DFT results

formula & symmetry & case & method & remark & result & experiment \\
\hline
ordered GaP0.2As0.8 & I-4 & - & mBJ & - & reciprocal of the direction-averaged inverse hole effective mass 0.188 m_0 & - \\
Hf3S4Se2 & - & sheet & DFT (PBEsol) & - & E_vac − E_VBM 5.85 eV & - \\
TiO2 (anatase) & - & uniaxial strain ε = -2.25% along [001] & DFT (PBEsol) & - & calculated minimum direct band gap 2.350 eV & unstrained TiO2 (anatase, I41/amd): smallest direct gap = 3.98 eV (experiment quoted from earlier work) \\
PdIrSi2 & P21/m & - & DFT-LDA & - & enthalpy of formation -0.73 eV per atom & - \\
LiSbO2 & R-3m & - & DFT-LDA & - & wavenumber of the lowest-lying optical phonon at the Brillouin zone centre (negative if imaginary) -191.8 1/cm & - \\
ZnCuSi & P-62m & - & DFT (PBEsol) & - & calculated band gap Eg 0.00 eV & - \\
KVH3 & Pm-3m & - & RPBE & - & calculated band gap Eg 1.70 eV & - \\
ordered Sr0.5Ca0.5RuO3 & I-42m & external pressure of 8 GPa & DFT (PBEsol) & - & cell parameter a 5.344 Å; lattice constant c 7.785 Å; ρ 6.361 g/cm3; ⟨dNN⟩ 2.040 Å; shortest bond length from O to its first coordination sphere 1.946 Å; distance from oxygen to the furthest atom in its first coordination sphere 1.950 Å & - \\
AgHgN & P-6m2 & - & revPBE+D3(BJ)+SOC & - & enthalpy of formation 0.95 eV per atom & - \\
MoS2 & - & sheet & DFT (PBE) & - & E_vac − E_VBM 5.95 eV & - \\
CuNbO3 & R-3c & (0001) plane strained biaxially by -2% & HSE06 hybrid DFT & - & calculated band gap Eg 1.35 eV & unstrained CuNbO3 (C2/m): band gap = 2.0 eV (approximate value) \\
LiZrNbAg & Pmm2 & -1% biaxial strain in the (100) plane & PET-OMat-S (machine-learned potential) & - & volume per atom 18.0 Å^3/atom & - \\
Ba2CuTeSe6 & I4/m & - & DFT (PBEsol) & without LO-TO splitting & highest Γ-point phonon frequency 223 1/cm & - \\
ScFe2 & Fd-3m & - & RPBE & - & density of electronic states g(E) within roughly 0.2 eV on either side of the Fermi level 0.712 states/eV per atom; spin polarization near EF 21.99 %; maximum local spin moment 1.648 μ_B & - \\
Sn2C3Si3 & P3m1 & external pressure of 2 GPa & DFT (PBEsol) & - & cell parameter a 3.466 Å; lattice constant c 11.60 Å; ρ 4.924 g/cm3; ⟨dNN⟩ 2.026 Å; average distance from the C site to its 4 nearest neighbors 2.085 Å & - \\
Al2In2BiAs2Sb & Pmm2 & uniaxial strain ε = -2% along [010] & DFT (PBE) & - & cell parameter a 4.453 Å; unit-cell edge length b 8.573 Å; lattice constant c 6.319 Å; ρ 5.261 g/cm3; ⟨dNN⟩ 2.623 Å; shortest bond length from Al to its first coordination sphere 2.535 Å & - \\
ordered InP0.375As0.625 & Pm & - & PET-OMat-S+D3(BJ) (machine-learned potential) & - & wavenumber of the lowest-lying optical phonon at the Brillouin zone centre (negative if imaginary) 34.31 1/cm & - \\
KTaO3 & R-3 & - & DFT (PBE) & - & reciprocal of the direction-averaged inverse hole effective mass 2.312 m_0 & - \\
HgI & P63mc & - & r2SCAN+D3(BJ) & doubtful & density of electronic states g(E) within roughly 0.2 eV on either side of the Fermi level 0.410 states/eV per atom; Fermi-surface average of vF 3.391 10⁵ m/s & - \\
MnS & P63/mmc & external pressure of 6 GPa & DFT-LDA & doubtful & Fermi-surface average of vF 2.292 10⁵ m/s & - \\
ordered SnS0.5Se0.5 & R-3m & - & DFT (PBEsol) & - & incompressibility 59 GPa & - \\
MgLu2O4 & I4/mmm & - & DFT-LDA & - & electron band mass 0.49 m_0 & - \\
HfVSe4 & Cmmm & - & DFT (PBEsol) & - & magnetic moment 0.18 Bohr magnetons per atom & - \\
SbNbS4 & P-6m2 & - & DFT-LDA & - & density of electronic states g(E) within roughly 0.2 eV on either side of the Fermi level 0.720 states/eV per atom & - \\
Hf3Sn3N8 & P-6 & - & PET-OMAD-S (machine-learned potential) & - & volume per atom 16.6 Å^3/atom & - \\
PdNi2GeSi2 & P4mm & external pressure of 4 GPa & PET-OMAD-S (machine-learned potential) & - & volume per atom 12.4 Å^3/atom & - \\
WNbSi2 & R-3m & - & DFT-LDA & - & density of electronic states g(E) within roughly 0.2 eV on either side of the Fermi level 0.760 states/eV per atom; Fermi-surface average of vF 4.676 10⁵ m/s & - \\
ordered Cs1.5K1.5OBr & Fmmm & - & SevenNet-0+D3(BJ) (machine-learned potential) & without LO-TO splitting & highest Γ-point phonon frequency 298 1/cm & - \\
ThAu2Al2 & P4/nmm & (110) plane strained biaxially by +0.75% & PET-OMat-S (machine-learned potential) & without LO-TO splitting & highest Γ-point phonon frequency 326 1/cm & - \\
ZrV3Si4 & Pm & at the lattice parameters of ZrTi3Si4 & DFT (PBE) & - & ⟨dNN⟩ 2.527 Å; average distance from the V site to its 7 nearest neighbors 2.648 Å & - \\
Ni2AgSn & Fm-3m & (111) plane strained biaxially by +2.4%, remaining dimensions unchanged & DFT (PBE) & - & ⟨dNN⟩ 2.673 Å; shortest bond length from Sn to its first coordination sphere 2.665 Å; distance from tin to the furthest atom in its first coordination sphere 2.744 Å & - \\
K4HgP2 & R-3m & - & DFT (PBE) & without LO-TO splitting & highest Γ-point phonon frequency 312 1/cm & highest zone-centre phonon = 341 cm⁻¹ (powder, far-infrared absorption) \\